DFT-PBEsol run on HgAlTlSnBr4 (space group Cm) finished: calculated lowest direct bandgap = 1.079 eV
DFT (LDA) run on AlGa2PBi2 (space group I-4m2) finished: volume = 26.6 Å³/atom
DFT-HSE06 run on Ta4WMoPt2 (space group Amm2) finished: density of states N(E) averaged over approximately EF ± 0.2 eV = 0.492 states/eV per atom
DFT-PBEsol run on SnHf2SiO8 (space group Immm) finished: formation energy = -2.79 eV/atom
DFT-r2SCAN run on BaPbS2 (space group Pm) finished: lowest zone-centre optic mode frequency (negative when imaginary) = 51.07 cm^-1, orientation-averaged phonon thermal conductivity at 300 K = 1.903 W/(m K), κl,avg (300 K, no isotope scattering) = 1.907 W/(m K)
HLE16 run on K2Tl3InBr6 (space group C2) finished: calculated band gap = 4.14 eV
TASK run on Mo3TeS2Se3 (space group Cm) (remark: doubtful) finished: conduction-band effective mass = 0.78 m_0
DFT-HSE06 run on Mg3Zn3S2Te4 (space group P3m1) finished: conduction-band effective mass = 0.24 m_0
DFT-r2SCAN run on alpha-boron, -1.2% biaxial strain in the (0001) plane finished: calculated band gap = 1.42 eV; vs observed: unstrained B (phase not stated): band gap 1.6 eV
BEEF-vdW run on Sc2SbBi (space group P6_3/mmc) finished: lowest zone-centre optic mode frequency (negative when imaginary) = 55.57 cm^-1
DFT-PBEsol run on GaB3N4 (space group Pm), on the lattice of ScB3N4 (remark: without LO-TO splitting) finished: highest optical phonon frequency at Γ = 1141 cm^-1
DFT-PBEsol run on Ti2Pt2GeSi (space group R3m) finished: conduction-band effective mass = 0.54 m_0
vdW-DF2 run on Ni6SnSb (space group P-6m2) finished: compression modulus = 119 GPa
HSE06+D3 run on HOF (space group P2_12_12_1), at 2 GPa (remark: without LO-TO splitting) finished: highest optical phonon frequency at Γ = 3443 cm^-1
DFT-PBEsol run on MgZn5S6 (space group Pmm2) finished: compression modulus = 75 GPa
DFT-HSE06 run on TiCr2 (space group Fd-3m), +1.12% shear strain between [001] and [110] finished: calculated band gap = 0.00 eV
MACE-MPA-0 (machine-learned potential) run on NbCr2C2 (space group R-3m) finished: compression modulus = 241 GPa
DFT-HSE06 run on BaSrCuGa (space group R3m) finished: calculated band gap = 0.00 eV
PET-OMat-S (machine-learned potential) run on Cu2Ag (space group Fd-3m) finished: vL (polycrystal) = 4.223 km s⁻¹, vt (polycrystal) = 2.055 km s⁻¹, θD from the mean sound velocity = 285.4 K
optB88-vdW run on Ti2Sn (space group I4/mmm) finished: volume = 18.3 Å³/atom; vs observed: Ti2Sn (P63/mmc): volume 17.81 Å³/atom (diffraction)
DFT-HSE06 run on Ir2Cu2Rh (space group C2/m) finished: calculated band gap = 0.00 eV
DFT-HSE06 run on Ba2CuPtGe6 (space group Amm2) finished: density of states N(E) averaged over approximately EF ± 0.2 eV = 0.281 states/eV per atom
DFT-PBEsol run on InScGaY2N5 (space group Cm) finished: formation energy = -0.99 eV/atom
DFT-r2SCAN run on HfZrMo2Ge2 (space group I4mm) finished: lowest zone-centre optic mode frequency (negative when imaginary) = 103.7 cm^-1